Calculated properties

Q: What does DFT-PBEsol give for scandium oxide [C2/m, No. 12]?
A: The calculated smallest valence-to-conduction band gap at the same k-point is 3.899 eV.
Experimentally, Sc2O3 (Ia-3) has a band gap of 6.0 eV (approximate).

Task: estimate the PBE0@PBE result for In$_{2}$SeS [P$\bar{6}$m2, No. 187] (ε$_{biax}$ = -1% in the (0001) plane).
Answer: calculated smallest valence-to-conduction band gap at the same k-point 2.138 eV

Task: estimate the WC result for Cd$_{3}$S$_{2}$Te [I$\bar{4}$m2, No. 119].
Answer: calculated smallest valence-to-conduction band gap at the same k-point 0.583 eV

Task: estimate the DFT-PBEsol result for HfZr2GeO8 [Pmm2].
Answer: calculated smallest valence-to-conduction band gap at the same k-point 1.151 eV

Task: estimate the r2SCAN+D4 result for 3C-silicon carbide.
Answer: calculated smallest valence-to-conduction band gap at the same k-point 5.056 eV
When it is measured, the smallest direct gap is 5.8 eV (3C, X5v-X1c critical point transition, assigned with band calculation, reflectivity).

Q: What does GW (G0W0 from LDA) give for cubic BaTiO3 [Pm-3m] (+1% uniaxial strain along [110])?
A: The calculated smallest valence-to-conduction band gap at the same k-point is 3.218 eV.
Experimentally, unstrained BaTiO3 (Pm-3m) has a band gap of 3.41 eV (thermal gap from high-temperature equilibrium conductivity (above 600 C), conductivity minimum vs PO2).

Task: estimate the DFT-PBE result for monoclinic InGaO3 [C2/m] (+3% biaxial strain in the (001) plane).
Answer: calculated smallest valence-to-conduction band gap at the same k-point 1.245 eV
Experimentally, unstrained InGaO3 (β-Ga2O3 type, C2/m) has a band gap of 3.3 eV (approximate).

Task: estimate the DFT-PBE result for BaSrHfTiO$_{6}$ [F$\bar{4}$3m, No. 216].
Answer: calculated smallest valence-to-conduction band gap at the same k-point 2.446 eV

Task: estimate the HSE06@PBE result for rubidium tellurite [C2/m, No. 12] (ε$_{biax}$ = -1% in the (010) plane).
Answer: calculated smallest valence-to-conduction band gap at the same k-point 4.971 eV

Q: What does DFT-r2SCAN give for HfTiO4 [I-4m2] (+2.4% biaxial strain in the (001) plane)?
A: The calculated smallest valence-to-conduction band gap at the same k-point is 2.857 eV.

Task: estimate the BLYP result for cubic lead zirconate.
Answer: calculated smallest valence-to-conduction band gap at the same k-point 2.494 eV

Q: What does DFT-r2SCAN give for rock-salt MgSe [Fm-3m]?
A: The calculated smallest valence-to-conduction band gap at the same k-point is 3.445 eV.
In the lab, MgSe (zinc blende, F-43m) shows a band gap of 4.05 eV (300 K).

Task: estimate the DFT-PBE result for cubic strontium titanate (P = 1.5 GPa).
Answer: calculated smallest valence-to-conduction band gap at the same k-point 2.257 eV
In the lab, SrTiO3 (cubic perovskite, Pm-3m) at ambient pressure shows a smallest direct gap of 3.75 eV (Γ-Γ).

Task: estimate the DFT-PBE result for zinc-blende scandium nitride.
Answer: calculated smallest valence-to-conduction band gap at the same k-point 2.417 eV
When ScN (rock-salt, Fm-3m) is measured, the smallest direct gap is 2.1 eV.

Task: estimate the DFT-r2SCAN result for HfZrSiGeO8 [I-4m2] (+1.2% biaxial strain in the (001) plane).
Answer: calculated smallest valence-to-conduction band gap at the same k-point 5.254 eV

Q: What does DFT-r2SCAN give for Hf2GeSiO8 [I-4]?
A: The calculated smallest valence-to-conduction band gap at the same k-point is 5.359 eV.

Task: estimate the GFN1-xTB (tight binding) result for h-boron nitride [P6$_{3}$/mmc, No. 194] (P = 3 GPa).
Answer: calculated smallest valence-to-conduction band gap at the same k-point 2.731 eV
When BN (hexagonal (layered), P63/mmc) is measured, the smallest direct gap is 6.42 eV (film, 300 K, photocurrent excitation spectroscopy).

Q: What does DFT (LDA) give for Pb$_{2}$CdCl$_{6}$ [P3m1, No. 156]?
A: The calculated smallest valence-to-conduction band gap at the same k-point is 2.455 eV.

Task: estimate the HSE06@PBE result for orthorhombic lanthanum lutetium oxide.
Answer: calculated smallest valence-to-conduction band gap at the same k-point 7.529 eV
As measured, it has an optical gap of 5.6 eV (at an unstated temperature, on a single crystal).

Q: What does PBE0 give for GaSc$_{2}$N$_{3}$ [I4/mmm, No. 139]?
A: The calculated smallest valence-to-conduction band gap at the same k-point is 2.349 eV.

Task: estimate the HSE06@PBE result for ZrSi$_{2}$O$_{6}$ [C222, No. 21] (under uniaxial strain of -3% in the [010] direction).
Answer: calculated smallest valence-to-conduction band gap at the same k-point 6.948 eV

Task: estimate the HSE06@PBE result for Cd2SSe [P3m1] (at 2 GPa).
Answer: calculated smallest valence-to-conduction band gap at the same k-point 1.688 eV

Task: estimate the SCAN result for gallium arsenide.
Answer: calculated smallest valence-to-conduction band gap at the same k-point 0.765 eV
As measured, it has a band gap of 1.42 eV (300 K, bulk).

Q: What does DFT-HSE06 give for defect chalcopyrite cadmium gallium selenide [I$\bar{4}$, No. 82] (+4.5% biaxial (001) strain at constant perpendicular cell length)?
A: The calculated smallest valence-to-conduction band gap at the same k-point is 2.071 eV.
Experimentally, unstrained CdGa2Se4 (I-4) has a smallest direct gap of 2.41 eV (direct, optical absorption).